compound & space group & system & functional & remark & result & experiment \\
\hline
CdZn3Se2Te2 & R3m & - & HSE06 & - & lattice constant a 4.268 Å; lattice constant c 41.82 Å; density 5.449 g/cm³; mean distance to the nearest neighbour 2.552 Å & - \\
Ba3SSe2 & P-3m1 & +2% biaxial strain in (11-20), no Poisson relaxation & evGW0@PBEsol & - & calculated band gap 3.54 eV & - \\
YMn2Al2 & I4/mmm & - & PBEsol & not the ground state & volume 17.3 Å³/atom & - \\
Ni8Sn3 & C2/m & - & r2SCAN & - & density of states within about 0.4 eV of the Fermi level 0.879 states/eV per atom; shear modulus (Hill average) 56.71 GPa; Young's modulus (Hill average) 153.7 GPa; Poisson's ratio (Hill average) 0.355; longitudinal speed of sound in a polycrystal 5.108 km/s; transverse speed of sound in a polycrystal 2.419 km/s & - \\
B2 MnNi & - & - & PBEsol+DMFT & - & largest lasting moment of a d shell in the paramagnet 3.535 μB; largest instantaneous moment of a d shell 3.686 μB & - \\
V3W3Sb2 & R32 & - & SevenNet-l3i5 (machine-learned potential) & - & formation energy -0.06 eV/atom & - \\
Sn4SO7 & R3 & - & r2SCANh & - & calculated smallest direct gap 1.679 eV & - \\
Sc2OsAu & P4/mmm & - & PET-OMat-S (machine-learned potential) & without LO-TO splitting & highest zone-center phonon frequency 297 cm-1 & - \\
Ti3Mo2C2N3 & R3m & external pressure of 16 GPa & PET-OMat-S (machine-learned potential) & - & volume 9.5 Å³/atom & - \\
Ti3PtS6Se2 & P3m1 & - & r2SCAN+rVV10 & - & density of states within about 0.4 eV of the Fermi level 0.256 states/eV per atom & - \\
Al6N4PAs & P3m1 & - & r2SCAN & - & formation energy -0.99 eV/atom & - \\
rhombohedral LaAlO3 & R-3c & - & PBEsol & - & volume 10.8 Å³/atom & volume 10.85 Å³/atom (diffraction) \\